First-principles data

| compound | space group | system | method | remark | average volume per atom [A^3/atom] | measured |
|---|---|---|---|---|---|---|
| ScTaO4 | Pc | - | PBEsol | - | 11 | - |
| rutile-type ZrO$_2$ | P4$_2$/mnm, no. 136 | +1.2% biaxial strain in the (001) plane | PET-MAD-S 1.6 (machine-learned potential) | - | 13 | unstrained ZrO2 (P21/c): volume = 11.74 Å³/atom (diffraction) |
| C7 Pb1 Si6 | R3m, no. 160 | - | r²SCAN+rVV10 | - | 11 | - |
| wurtzite MgTe | - | +1% biaxial strain in the (11-20) plane | PBEsol | - | 34 | unstrained MgTe (P63mc): volume = 33.00 Å³/atom (diffraction) |
| ZnPbS2 | P4/mmm | - | PBE | - | 22 | - |
| Li1 Mn1 S2 | C2/m, no. 12 | - | MACE-MPA-0 (machine-learned potential) | not the ground state; doubtful | 16 | - |
| molybdomenite (PbSeO$_3$) | - | - | PBEsol | - | 16 | volume = 16.00 Å³/atom (diffraction) |
| Al3 As8 B5 | Pm, no. 6 | at 3 GPa | PBE+D3(BJ) | - | 16 | - |
| S1 Se1 W1 | P$\bar{3}$m1, no. 164 | - | rVV10 | - | 20 | - |
| N3 Nb2 Zr1 | Immm, no. 71 | +1.2% biaxial strain in the (100) plane | BLYP | - | 12 | - |
| ZrCuPb2 | P4/nmm | - | vdW-DF-cx | - | 22 | - |
| Mn2 O1 S1 | P$\bar{6}$m2, no. 187 | at 10 GPa | CHGNet 0.3.0 (machine-learned potential) | doubtful: it relaxed to a cell whose proportions differ from the given one's by over 8% | 12 | - |
| Ge7 Si1 | Pmm2, no. 25 | - | PET-MAD-S 1.6 (machine-learned potential) | - | 23 | - |
| Si1 Ti1 | Cmmm, no. 65 | +4.5% biaxial strain in the (010) plane | RPBE | - | 15 | - |
| Ga2 In1 O6 Sc1 | R3, no. 146 | at 6 GPa | PBEsol | - | 11 | - |
| Ag2Al3 | P-3m1 | - | r²SCAN | - | 18 | - |
| Nb1 O4 V1 | I$\bar{4}$m2, no. 119 | spins ferromagnetic | PBEsol | - | 12 | - |
| Hf2 Pt1 Si4 V1 | Pm, no. 6 | +2% uniaxial strain along [100] | PET-MAD-S 1.6 (machine-learned potential) | - | 16 | - |
| HfSnS4 | Imma | - | r²SCAN | - | 24 | - |
| K2MnF4 | I4/mmm | +1.5% uniaxial strain along [110] | PBEsol | - | 16 | - |
| Ba3Hf3Al2N2 | P-4m2 | - | PBE | - | 24 | - |
| TaZr2TiO8 | C2/m | - | MACE-MPA-0 (machine-learned potential) | - | 12 | - |
| S1 Te1 Zn2 | R3m, no. 160 | - | vdW-DF-cx | - | 24 | - |
| C2 Ge2 Si3 Sn1 | Pmm2, no. 25 | +1.5% uniaxial strain along [010] | PET-OMAD-S (machine-learned potential) | doubtful: it relaxed to a cell whose proportions differ from the given one's by over 8% | 16 | - |